* MgO [Fm-3m], +1.12% [001]/[110] shear strain: PBEsol shear modulus (Hill average) 124.8 GPa, Young's modulus (Hill average) 296.2 GPa, energy relative to the unstrained cell 0.523 meV/atom, shear stress 1.615 GPa, Poisson's ratio (Hill average) 0.186; vs experiment: unstrained MgO (Fm-3m): shear modulus = 131 GPa, Young's modulus = 310 GPa (ceramic, typical value); unstrained MgO (cubic, Fm-3m): Poisson's ratio = 0.18
* TaAu3 [Fm-3m]: PET-OMAD-S (machine-learned potential) (remark: doubtful: the cell and its end members may not have kept one structure) energy of mixing from Ta and Au in the Im-3m structure -59.75 meV/atom
* fcc Pd: PBEsol volume 14.6 Å³ per atom; vs experiment: volume = 14.75 Å³/atom (diffraction)
* TiHfCN [P3m1]: WC density of states within about 0.2 eV of the Fermi level 0.396 states/eV per atom, mean Fermi velocity 4.081 10⁵ m/s
* B3 ZnO, -3% uniaxial deformation along [111]: Tersoff (force field) volume 11.7 Å³ per atom; vs experiment: unstrained ZnO (P63mc): volume = 11.90 Å³/atom (293 K, diffraction)
* zinc blende InP, -2% uniaxial deformation along [111]: LDA energy relative to the unstrained cell 3.455 meV/atom, uniaxial stress, positive in tension -2.200 GPa
* fcc Cu, +1% uniaxial deformation along [111]: GFN1-xTB (tight binding) volume 14.0 Å³ per atom; vs experiment: unstrained Cu (Fm-3m): volume = 11.81 Å³/atom (diffraction)
* AuCu3-type YIn3 [Pm-3m]: PBEsol density of states within about 0.2 eV of the Fermi level 0.443 states/eV per atom, mean Fermi velocity 7.244 10⁵ m/s, Drude plasma energy (mean over directions) 6.419 eV, resistivity times mean free path, ρλ (mean over directions) 10.95 10⁻¹⁶ Ω m²